Simulation summary

At the PET-OMAD-S (machine-learned potential) level, cubic LiI shows a cell volume per atom of 25.7 Å³ per atom. Experiment gives LiI (Fm-3m) a volume of 27.00 Å³/atom (diffraction).
According to PBE+D3(BJ), Sb4Se3Te3 [Cm] has a cell volume per atom of 28.5 Å³ per atom.
According to GGA-PBEsol, GeSb2Te4 [I-4m2] has a cell volume per atom of 30.7 Å³ per atom.
According to AM05, TiCd₂GeO₆ [R3] (+2% isotropic strain within the (0001) plane) has a cell volume per atom of 12.0 Å³ per atom.
According to GGA-PBE, Co₃LuB₂ [P6/mmm] has a cell volume per atom of 10.6 Å³ per atom. Experimentally, it has a volume of 10.77 Å³/atom (diffraction).
At the r²SCAN+rVV10 level, Hg₃CdMg₂O₆ [R3] (+1% isotropic strain within the (0001) plane) shows a cell volume per atom of 15.1 Å³ per atom.
According to optB88-vdW, ZrSSe [P3m1] has a cell volume per atom of 24.2 Å³ per atom.
At the Tersoff (force field) level, SiO₂ [Ima2] shows a cell volume per atom of 18.8 Å³ per atom. When SiO2 (P3121) is measured, the volume is 12.62 Å³/atom (diffraction).
At the PET-OMat-S (machine-learned potential) level, Sn5Ge3Si2 [Cm] (+1% biaxial strain in the (001) plane) shows a cell volume per atom of 29.5 Å³ per atom.
According to GGA-PBE, BeGeP₂ [R3m] has a cell volume per atom of 17.9 Å³ per atom.
According to GGA-PBEsol, Ti₂LuCsO₆ [Amm2] has a cell volume per atom of 12.5 Å³ per atom.
At the MACE-MPA-0 (machine-learned potential) level, AuFeC2O6 [R-3] (remark: not the ground state; doubtful: it relaxed to a cell whose proportions differ from the given one's by over 8%) shows a cell volume per atom of 11.8 Å³ per atom.
At the GGA-PBE level, cubic BaSnO3 [Pm-3m] (-0.5% uniaxial strain along [001]) shows a cell volume per atom of 14.6 Å³ per atom. Measurements on unstrained BaSnO3 (Pm-3m) find a volume of 13.87 Å³/atom (diffraction).
At the GGA-PBE level, ordered Cd₀.₂₅Zn₀.₇₅O [P3m1] shows a cell volume per atom of 13.4 Å³ per atom.
At the GGA-PBE level, CuAgO₄ [Imma] (under uniaxial strain of -1% in the [010] direction) shows a cell volume per atom of 13.4 Å³ per atom.
At the GGA-PBE level, MoNbCN [P3m1] (+2.4% isotropic strain within the (0001) plane) shows a cell volume per atom of 11.2 Å³ per atom.
According to BLYP, BiTlS₂ [R3̄m] has a cell volume per atom of 30.0 Å³ per atom. Experimentally, BiTlS2 (R-3m) has a volume of 26.59 Å³/atom (295 K, diffraction).
At the GGA-PBE level, BiTaK₂O₆ [P4/mmm] shows a cell volume per atom of 14.1 Å³ per atom.
At the PBE+U level, BiNiWO6 [C2/m] shows a cell volume per atom of 13.0 Å³ per atom.
According to GGA-PBEsol, AlGa₃SbPAs₂ [Pm] (-1.5% isotropic strain within the (001) plane) has a cell volume per atom of 22.9 Å³ per atom.
At the GGA-PBE level, Lu₂YLaO₆ [Pm] (under uniaxial strain of -1% in the [100] direction) shows a cell volume per atom of 14.1 Å³ per atom.
According to GGA-PBE, Hf3TiO8 [P-4m2] has a cell volume per atom of 11.0 Å³ per atom.
According to r²SCAN+rVV10, Mg₄Pd [Ccce] has a cell volume per atom of 21.6 Å³ per atom.
According to TPSS, AgRbO [I4/mmm] has a cell volume per atom of 25.3 Å³ per atom. Experiment gives it a volume of 23.74 Å³/atom (diffraction).
According to PET-MAD-S 1.6 (machine-learned potential), TaNbRu2 [I4/mmm] (at 10 GPa) (remark: doubtful: it relaxed to a cell whose proportions differ from the given one's by over 8%) has a cell volume per atom of 15.1 Å³ per atom.
According to optB88-vdW, PtHfSe₃Te [P3m1] (+2% isotropic strain within the (0001) plane) has a cell volume per atom of 26.3 Å³ per atom.
According to GFN1-xTB (tight binding), willemite-II Si₃N₄ has a cell volume per atom of 10.4 Å³ per atom. In the lab, Si3N4 (P63/m) shows a volume of 10.40 Å³/atom (295 K, diffraction).
According to PET-OMat-S (machine-learned potential), AlGa₂SbAs₂ [Cm] has a cell volume per atom of 25.7 Å³ per atom.
According to GGA-PBEsol, NbLi₂AsO₆ [R3] has a cell volume per atom of 10.3 Å³ per atom.
According to CHGNet 0.3.0 (machine-learned potential), Al₂GeO₄F₂ [Pnma] has a cell volume per atom of 10.5 Å³ per atom. When it is measured, the volume is 10.11 Å³/atom (302 K, diffraction).
At the GGA-PBE level, TiNbCN [P-6m2] shows a cell volume per atom of 12.3 Å³ per atom.
According to CHGNet 0.3.0 (machine-learned potential), L12 Ni₃Pt [Pm3̄m] has a cell volume per atom of 12.1 Å³ per atom.